Computed values

TiNbAlC (#164), -1.5% [0001] uniaxial strain; r2SCAN; lattice parameter a 3.084 Å; unit cell dimension c 27.34 Å; D_calc 5.302 g/cm³; mean nearest-neighbour (NN) spacing 2.315 Å; shortest C nearest-neighbour distance 2.102 Å; maximum distance from C to its first-shell neighbors 2.195 Å
Zr3Si3P8 (P-6), at 15 GPa; PBEsol; lattice parameter a 8.883 Å; unit cell dimension c 3.273 Å; D_calc 4.497 g/cm³; mean nearest-neighbour (NN) spacing 2.283 Å; shortest P nearest-neighbour distance 2.183 Å; maximum distance from P to its first-shell neighbors 2.607 Å
NbSiC2 (#186), -1.6% [11-20] uniaxial strain; PBE; lattice parameter a 3.219 Å; unit cell dimension c 11.10 Å; D_calc 4.883 g/cm³; mean nearest-neighbour (NN) spacing 1.958 Å; shortest Si nearest-neighbour distance 1.913 Å; maximum distance from Si to its first-shell neighbors 1.959 Å
SrAl2HfO6 (#155), 12 GPa; PBEsol; lattice parameter a 5.173 Å; unit cell dimension c 12.43 Å; D_calc 7.198 g/cm³; mean nearest-neighbour (NN) spacing 1.921 Å; avg. NN distance at the Hf site (3 neighbors) 2.042 Å
sinoite (disilicon dinitride oxide), (010)-plane biaxial strain: -1.5%; PBE; lattice parameter a 8.831 Å; b-axis lattice constant 5.588 Å; unit cell dimension c 4.824 Å; D_calc 2.795 g/cm³; mean nearest-neighbour (NN) spacing 1.669 Å; shortest O nearest-neighbour distance 1.633 Å; vs expt.: Si2N2O (Cmc21): a = 8.872, b = 5.492, c = 4.849 Å (diffraction, on the paper's own axes); unstrained Si2N2O (orthorhombic, Cmc21): density = 2.81 g/cm³ (theoretical (full) density)
GeSiCSn (#8), +1% [001] uniaxial strain; PBE; lattice parameter a 13.55 Å; b-axis lattice constant 3.148 Å; unit cell dimension c 7.310 Å; D_calc 5.072 g/cm³; mean nearest-neighbour (NN) spacing 2.108 Å; shortest Si nearest-neighbour distance 1.813 Å
CoCu (#187); PBEsol; lattice parameter a 2.454 Å; unit cell dimension c 4.175 Å; D_calc 9.339 g/cm³; mean nearest-neighbour (NN) spacing 2.454 Å; minimum nearest-neighbour distance for Cu 2.454 Å
Mn3AgN (#115); PBEsol; lattice parameter a 3.909 Å; unit cell dimension c 3.791 Å; D_calc 8.219 g/cm³; mean nearest-neighbour (NN) spacing 2.075 Å; shortest Ag nearest-neighbour distance 2.674 Å; maximum distance from Ag to its first-shell neighbors 2.772 Å
SnNCl (#156); PBE+D3(BJ); lattice parameter a 3.410 Å; unit cell dimension c 5.520 Å; D_calc 5.023 g/cm³; mean nearest-neighbour (NN) spacing 2.310 Å; shortest Cl nearest-neighbour distance 2.765 Å; maximum distance from Cl to its first-shell neighbors 2.765 Å
lacunar spinel V4GaS8 (#216); PBE; lattice parameter a 9.728 Å; D_calc 3.824 g/cm³; mean nearest-neighbour (NN) spacing 2.304 Å; vs expt.: a = 9.665 Å (295 K, synchrotron powder X-ray diffraction)
Ga2NP (#160); PBEsol; lattice parameter a 3.510 Å; unit cell dimension c 17.48 Å; D_calc 4.926 g/cm³; mean nearest-neighbour (NN) spacing 2.064 Å; shortest N nearest-neighbour distance 1.952 Å; maximum distance from N to its first-shell neighbors 2.100 Å
In6GaSbAs6 (#160); r2SCAN; lattice parameter a 4.324 Å; unit cell dimension c 74.10 Å; D_calc 5.522 g/cm³; mean nearest-neighbour (NN) spacing 2.619 Å; shortest In nearest-neighbour distance 2.645 Å; maximum distance from In to its first-shell neighbors 2.838 Å
Sr2OCl2 (#65), 6 GPa; r2SCAN; lattice parameter a 4.882 Å; b-axis lattice constant 13.04 Å; unit cell dimension c 3.383 Å; D_calc 4.041 g/cm³; mean nearest-neighbour (NN) spacing 2.624 Å; shortest O nearest-neighbour distance 2.358 Å
C5Si7 (#156), 1.5 GPa; PBEsol; lattice parameter a 3.118 Å; unit cell dimension c 16.54 Å; D_calc 3.059 g/cm³; mean nearest-neighbour (NN) spacing 1.850 Å; shortest Si nearest-neighbour distance 1.878 Å; maximum distance from Si to its first-shell neighbors 1.921 Å
SnPb3 (#156); LDA; lattice parameter a 4.724 Å; unit cell dimension c 7.808 Å; D_calc 8.148 g/cm³; mean nearest-neighbour (NN) spacing 2.891 Å; shortest Pb nearest-neighbour distance 2.881 Å; maximum distance from Pb to its first-shell neighbors 2.949 Å
Mn3Fe3Ni4 (#123), +3.6% [110] uniaxial strain; PBEsol (remark: doubtful); lattice parameter a 2.463 Å; unit cell dimension c 17.59 Å; D_calc 8.837 g/cm³; mean nearest-neighbour (NN) spacing 2.435 Å; shortest Fe nearest-neighbour distance 2.402 Å; maximum distance from Fe to its first-shell neighbors 2.526 Å
CsKHfF6 (P3m1); PBEsol; lattice parameter a 6.167 Å; unit cell dimension c 4.848 Å; D_calc 4.830 g/cm³; mean nearest-neighbour (NN) spacing 2.192 Å; shortest Cs nearest-neighbour distance 3.003 Å; maximum distance from Cs to its first-shell neighbors 3.167 Å
BaSrSb4O12 (#10), +0.75% [100] uniaxial strain; PBEsol; lattice parameter a 5.363 Å; b-axis lattice constant 9.194 Å; unit cell dimension c 5.581 Å; D_calc 5.455 g/cm³; mean nearest-neighbour (NN) spacing 2.075 Å; shortest Sb nearest-neighbour distance 1.997 Å
Rb4PCl (P-6m2); PBEsol; lattice parameter a 5.685 Å; unit cell dimension c 7.489 Å; D_calc 3.235 g/cm³; mean nearest-neighbour (NN) spacing 3.334 Å; shortest P nearest-neighbour distance 3.282 Å; maximum distance from P to its first-shell neighbors 3.744 Å
Ca2TiMnO6 (#123); PBE (remark: not the ground state); lattice parameter a 3.831 Å; unit cell dimension c 7.607 Å; D_calc 4.150 g/cm³; mean nearest-neighbour (NN) spacing 2.044 Å
tetragonal potassium niobate; r2SCAN; lattice parameter a 3.976 Å; unit cell dimension c 4.105 Å; D_calc 4.606 g/cm³; mean nearest-neighbour (NN) spacing 2.092 Å; shortest K nearest-neighbour distance 2.780 Å; maximum distance from K to its first-shell neighbors 2.937 Å; vs expt.: a = 3.997, c = 4.064 Å (tetragonal, phase above 224 C); KNbO3 (Amm2): density = 4.64 g/cm³ (298 K)
GeSiO4 (#65), +2.4% [100] uniaxial strain; PBE; lattice parameter a 6.273 Å; b-axis lattice constant 6.222 Å; unit cell dimension c 2.778 Å; D_calc 5.045 g/cm³; mean nearest-neighbour (NN) spacing 1.837 Å; shortest O nearest-neighbour distance 1.798 Å
ZrGeO4 (zirconium germanate) (#65); LDA; lattice parameter a 6.492 Å; b-axis lattice constant 6.627 Å; unit cell dimension c 3.041 Å; D_calc 5.784 g/cm³; mean nearest-neighbour (NN) spacing 1.927 Å
Pb2ZrTiO6 (PZT 50/50) (#99), (001)-plane biaxial strain: -3%; PBE; lattice parameter a 5.490 Å; unit cell dimension c 4.891 Å; D_calc 7.316 g/cm³; mean nearest-neighbour (NN) spacing 2.022 Å; shortest O nearest-neighbour distance 1.743 Å; maximum distance from O to its first-shell neighbors 2.088 Å
Mg4MnO5 (R-3m), +1.6% uniaxial strain along [0001]; PBE; lattice parameter a 3.026 Å; unit cell dimension c 37.91 Å; D_calc 3.848 g/cm³; mean nearest-neighbour (NN) spacing 2.145 Å; shortest Mg nearest-neighbour distance 2.127 Å; maximum distance from Mg to its first-shell neighbors 2.144 Å
PbSiC2 (#25), 0.5 GPa; rev-vdW-DF2; lattice parameter a 2.682 Å; b-axis lattice constant 3.138 Å; unit cell dimension c 7.425 Å; D_calc 6.890 g/cm³; mean nearest-neighbour (NN) spacing 1.901 Å; shortest C nearest-neighbour distance 1.507 Å
Cd2ZnS3 (Imm2); PBE; lattice parameter a 4.057 Å; b-axis lattice constant 12.23 Å; unit cell dimension c 5.793 Å; D_calc 4.463 g/cm³; mean nearest-neighbour (NN) spacing 2.430 Å; shortest Zn nearest-neighbour distance 2.356 Å
ScIn2AlO6 (#146); PBEsol; lattice parameter a 5.289 Å; unit cell dimension c 14.00 Å; D_calc 5.840 g/cm³; mean nearest-neighbour (NN) spacing 1.988 Å
W2MoSi6 (#12), -1.2% [001] uniaxial strain; PBE; lattice parameter a 8.500 Å; b-axis lattice constant 3.237 Å; unit cell dimension c 9.561 Å; D_calc 8.608 g/cm³; mean nearest-neighbour (NN) spacing 2.609 Å; shortest W nearest-neighbour distance 2.618 Å
GeSi3 (#115); PBEsol; lattice parameter a 3.878 Å; unit cell dimension c 5.482 Å; D_calc 3.160 g/cm³; mean nearest-neighbour (NN) spacing 2.366 Å
AgCu2Sn (#6), +2.4% [001] uniaxial strain; r2SCAN; lattice parameter a 4.806 Å; b-axis lattice constant 4.373 Å; unit cell dimension c 6.053 Å; D_calc 9.235 g/cm³; mean nearest-neighbour (NN) spacing 2.670 Å; shortest Cu nearest-neighbour distance 2.613 Å
MgCdS2 (#166); PBE; lattice parameter a 3.797 Å; unit cell dimension c 18.61 Å; D_calc 4.305 g/cm³; mean nearest-neighbour (NN) spacing 2.662 Å; shortest Cd nearest-neighbour distance 2.736 Å; maximum distance from Cd to its first-shell neighbors 2.736 Å